SnO2 (space group P6222)
functional: DFT (PBEsol)
atomic volume: 22.5 Å³/atom
lab value: SnO2 (P42/mnm): volume = 11.92 Å³/atom (diffraction)

ordered Cd₀.₅Hg₀.₅Te (space group #156)
functional: DFT (PBEsol)
atomic volume: 34.2 Å³/atom

Cd₅S₂Se₂Te (space group #119), P = 1 GPa
functional: Stillinger-Weber (force field)
atomic volume: 27.1 Å³/atom

SrMnCO2 (space group Pmmm), +1% uniaxial strain along [100]
functional: PET-OMat-S (machine-learned potential)
atomic volume: 12.6 Å³/atom

B2 MgLi
functional: CHGNet 0.3.0 (machine-learned potential)
atomic volume: 20.4 Å³/atom

Al₂B₂N₃P (space group #187)
functional: optB88-vdW
atomic volume: 15.4 Å³/atom

MgCu₂SnTe₄ (space group #82), [001] axis strained uniaxially by -1.5%
functional: MACE-MPA-0+D3(BJ) (machine-learned potential)
atomic volume: 29.3 Å³/atom

Ta (space group #229)
functional: DFT (PBE)
atomic volume: 18.3 Å³/atom
lab value: volume = 18.06 Å³/atom (diffraction)

Mg2GeCrO5 (space group P4/nmm)
functional: PBE+U
atomic volume: 11.8 Å³/atom

NaCl-type LaN
functional: DFT (PBEsol)
atomic volume: 18.1 Å³/atom
lab value: volume = 18.62 Å³/atom (diffraction)

Rb2SnF6 (space group P-3)
functional: DFT (PBE)
atomic volume: 18.2 Å³/atom

Ca₂TiSnO₆ (space group #87)
functional: MACE-MPA-0 (machine-learned potential)
atomic volume: 12.2 Å³/atom

TbV₂Ir₃ (space group #74)
functional: DFT (PBE)
atomic volume: 17.1 Å³/atom

Cr₄VN₅ (space group #166)
functional: DFT (PBEsol)
atomic volume: 8.4 Å³/atom

wurtzite GaSb
functional: MACE-MPA-0 (machine-learned potential)
atomic volume: 29.7 Å³/atom

rhombohedral GaF₃
functional: DFT (PBEsol)
atomic volume: 11.8 Å³/atom
lab value: volume = 11.77 Å³/atom (293 K, diffraction)

Cs₂AgGaCl₆ (space group #123)
functional: DFT (PBEsol)
atomic volume: 26.5 Å³/atom

ordered Zr₀.₂₅Ti₀.₇₅O₂ (space group #3)
functional: MACE-MPA-0 (machine-learned potential)
atomic volume: 11.2 Å³/atom

MgSbF5 (space group P21/c)
functional: DFT (PBE)
atomic volume: 14.4 Å³/atom

Ba2Sn2N3F3 (space group Cm)
functional: PET-MAD-S 1.6 (machine-learned potential)
atomic volume: 16.6 Å³/atom

ordered Sn₀.₂Si₀.₈C (space group #160)
functional: DFT (LDA)
atomic volume: 11.1 Å³/atom

wurtzite ZnS (space group #186)
functional: revPBE+D3
atomic volume: 19.2 Å³/atom
lab value: volume = 19.81 Å³/atom (diffraction)

Ni₂PdSn (space group #225)
functional: DFT (PBEsol)
atomic volume: 13.6 Å³/atom

FeNiS₄ (space group #10), [100] axis strained uniaxially by -1%
functional: MACE-MPA-0 (machine-learned potential)
atomic volume: 14.0 Å³/atom